PET-OMat-S (machine-learned potential) run on Hf₃Co₂Ge₄ in C2/m, No. 12 finished: Hill-averaged shear modulus GH = 56.89 GPa, Young's modulus (Voigt–Reuss–Hill average) = 150.5 GPa, Poisson's ratio (Voigt–Reuss–Hill average) = 0.323, longitudinal wave velocity of the polycrystalline aggregate = 4.506 km/s, transverse wave speed cT in a polycrystalline solid = 2.304 km/s, Debye temperature from elastic constants = 303.4 K
MACE-MPA-0 (machine-learned potential) run on GaCo₃Sc₂ in R3̄m, No. 166 finished: average volume per atom = 14.2 Å³ per atom
r2SCAN meta-GGA run on ZnRh₂Ba₂ in C2/c, No. 15 finished: crystallographic density Dx = 7.366 g/cm^3, average nearest-neighbor distance = 2.806 Å, a-axis lattice constant = 10.31 Å, cell length b = 6.073 Å, cell length c = 8.065 Å, conventional-cell β = 102.9 degrees
DFT (PBEsol) run on In₂Zn in Fm3̄m, No. 225 finished: calculated E_gap = 0.00 eV
PET-OMAD-S+D3(BJ) (machine-learned potential) run on gamma-GaSe in R3m, at 1.5 GPa finished: average volume per atom = 22.0 Å³ per atom; vs measured: GaSe (P63/mmc) at ambient pressure: volume 24.13 Å³/atom (diffraction)
DFT (PBEsol) run on Cr₂Lu₂C₃ in C2/m, No. 12, (100) in-plane biaxial strain of +1.6% (remark: doubtful: the average over energy may be far from the value at the Fermi level itself, and can even change the other way) finished: density of states N(E) averaged over approximately EF ± 0.2 eV = 0.604 states/eV per atom
r2SCAN meta-GGA run on SnIr₇ in Fm3̄m, No. 225, +0.8% strain applied along the [110] axis finished: average volume per atom = 14.9 Å³ per atom
M08-HX run on GaSe₂ in P1, No. 1 finished: calculated E_gap = 3.94 eV